{"formula": "O4SbTa", "sg": "Pnna", "measured": "volume = 13.37 Å³/atom (diffraction)", "xc": "DFT (r2SCAN)", "mean atomic volume [Å3/atom]": 13.7}
{"formula": "Tl2CdGeTe4", "sg": "I-42m", "measured": "volume = 31.08 Å³/atom (175 K, diffraction)", "xc": "HSEsol", "mean atomic volume [Å3/atom]": 30.9}
{"formula": "NiOZr3", "sg": "Cmcm", "xc": "r2SCAN+rVV10", "mean atomic volume [Å3/atom]": 15.9}
{"formula": "Bi2O5Sr2", "sg": "P2_1/m", "xc": "hybrid DFT (HSE06)", "mean atomic volume [Å3/atom]": 19.2}
{"formula": "Li2SnSe3", "sg": "Cc", "measured": "volume = 25.08 Å³/atom (173 K, diffraction)", "xc": "r2SCAN+rVV10", "mean atomic volume [Å3/atom]": 25.2}
{"formula": "Sr7CaZr8(BO3)16", "sg": "R-3", "xc": "r2SCAN0", "mean atomic volume [Å3/atom]": 12.0}
{"formula": "As4O11Ta2", "sg": "P-1", "xc": "DFT (r2SCAN)", "mean atomic volume [Å3/atom]": 14.7}
{"formula": "Cu2GeS2Se2Zn", "sg": "C2", "xc": "DFT (r2SCAN)", "mean atomic volume [Å3/atom]": 20.1}
{"formula": "B2 CdSc", "sg": "Pm-3m", "case": "spin polarisation off", "xc": "DFT (r2SCAN)", "mean atomic volume [Å3/atom]": 21.8}
{"formula": "3R-MoSe2", "sg": "R3m", "xc": "r2SCAN+rVV10", "mean atomic volume [Å3/atom]": 20.6}
{"formula": "Ca2N8Si5", "sg": "Cc", "xc": "hybrid DFT (HSE06)", "mean atomic volume [Å3/atom]": 12.0}
{"formula": "Sc3Mo2Ge3", "sg": "P63/mcm", "xc": "DFT (r2SCAN)", "mean atomic volume [Å3/atom]": 17.5}
{"formula": "HgIn3Sr2", "sg": "Cm", "xc": "DFT (r2SCAN)", "mean atomic volume [Å3/atom]": 29.3}
{"formula": "BaCu3Sb2", "sg": "P-1", "case": "no spin", "xc": "DFT (r2SCAN)", "mean atomic volume [Å3/atom]": 22.5}
{"formula": "BiCu3S4", "sg": "I-42m", "xc": "DFT (r2SCAN)", "mean atomic volume [Å3/atom]": 20.2}
{"formula": "Na2Rh12Sb7", "sg": "P-6", "xc": "DFT (r2SCAN)", "mean atomic volume [Å3/atom]": 17.9}
{"formula": "Ho3NTl", "sg": "Pm-3m", "xc": "DFT (r2SCAN)", "mean atomic volume [Å3/atom]": 21.5}
{"formula": "Cs3N5W2", "sg": "I4_1", "xc": "DFT (r2SCAN)", "mean atomic volume [Å3/atom]": 23.2}
{"formula": "orthorhombic CrErO3", "measured": "volume = 10.83 Å³/atom (diffraction)", "xc": "r2SCAN+U+rVV10", "mean atomic volume [Å3/atom]": 10.6}
{"formula": "Cl6MoNa3", "sg": "P-31c", "measured": "volume = 25.05 Å³/atom (293 K, diffraction)", "xc": "r2SCAN+rVV10", "mean atomic volume [Å3/atom]": 24.2}
{"formula": "FeIn36Se17Te18", "sg": "P3m1", "xc": "r2SCAN+rVV10", "mean atomic volume [Å3/atom]": 31.8}
{"formula": "ZrNbSn", "sg": "I4/mmm", "xc": "DFT (PBEsol)", "mean atomic volume [Å3/atom]": 20.6}
{"formula": "BNi2Zn", "sg": "C2/m", "xc": "r2SCAN+rVV10", "mean atomic volume [Å3/atom]": 9.8}
{"formula": "AsMn16O31", "sg": "Fmm2", "xc": "r2SCAN+U", "mean atomic volume [Å3/atom]": 9.6}